Simulation summary

B2NAs [P-4m2], neutral As-on-N antisite, 32-atom cell
functional: WC
calculated maximum gap around the Fermi energy: 0.229 eV
calculated occupied-unoccupied gap: 0.229 eV

ZrSn3S3Se5 [Pm], neutral S vacancy (next to 1 Sn and 2 Zr), 24-atom cell
functional: B3LYP
calculated maximum gap around the Fermi energy: 1.232 eV
calculated occupied-unoccupied gap: 1.232 eV

chromium silicon telluride (CrSiTe$_{3}$) [R-3], P$_{\mathrm{Te}}$ defect, 1 in 18
functional: r2SCAN+rVV10
calculated maximum gap around the Fermi energy: 0.238 eV
calculated occupied-unoccupied gap: 0.238 eV
experiment: undoped CrSiTe3 (layered rhombohedral R-3): band gap 0.4 eV (single crystal, 300 K, UV-visible absorption)

GeSi$_{2}$ [P1], As$_{\mathrm{Ge}}$ defect (next to 1 Ge and 3 Si), 1 in 8
functional: PBE
calculated maximum gap around the Fermi energy: 0.325 eV
calculated occupied-unoccupied gap: 0.000 eV

Ti$_{2}$Si$_{3}$C$_{5}$ [P3m1], V$_{\mathrm{C}}^{×}$ defect (site 2 of 5), 30-atom cell
functional: PBE
calculated maximum gap around the Fermi energy: 0.854 eV
calculated occupied-unoccupied gap: 0.000 eV

Sn$_{2}$Se$_{3}$S, nanosheet
functional: HSE06
calculated maximum gap around the Fermi energy: 1.433 eV
calculated occupied-unoccupied gap: 1.433 eV

TaK$_{2}$SbO$_{6}$ [P4/mmm], N$_{\mathrm{O}}$ defect (next to 1 Sb and 1 Ta), 16.7% N
functional: PBEsol
calculated maximum gap around the Fermi energy: 0.428 eV

GaAlZnSe$_{4}$ [I-4], In$_{\mathrm{Ga}}$ defect, 1 in 5
functional: HSE06@PBE
calculated maximum gap around the Fermi energy: 2.789 eV
calculated occupied-unoccupied gap: 2.789 eV

Al$_{2}$Ga$_{3}$N$_{5}$ [I-4m2], Si$_{\mathrm{Ga}}$ defect (site 2 of 2), 1 in 15
functional: LDA
calculated maximum gap around the Fermi energy: 2.435 eV
calculated occupied-unoccupied gap: 0.000 eV
experiment: Al0.4Ga0.6N (alloy, wurtzite, P63mc): band gap 4.22 eV (film, 295 K, optical transmission)

C$_{4}$Si [R-3m], C$_{\mathrm{Si}}^{×}$ defect, 70-atom cell
functional: r2SCAN+rVV10
calculated maximum gap around the Fermi energy: 1.475 eV
calculated occupied-unoccupied gap: 1.475 eV

AlInO$_{3}$ [R32], Al$_{\mathrm{In}}^{×}$ defect, 40-atom cell
functional: HSE06@PBE
calculated maximum gap around the Fermi energy: 3.848 eV
calculated occupied-unoccupied gap: 3.848 eV

Cd3SSeTe [Imm2], neutral Cd vacancy (next to 2 S and 2 Se), 30-atom cell
functional: PBE
remark: doubtful: the moment doesn't fit the electron count, so bands are partly filled on this k-mesh
calculated maximum gap around the Fermi energy: 0.652 eV
calculated occupied-unoccupied gap: 0.000 eV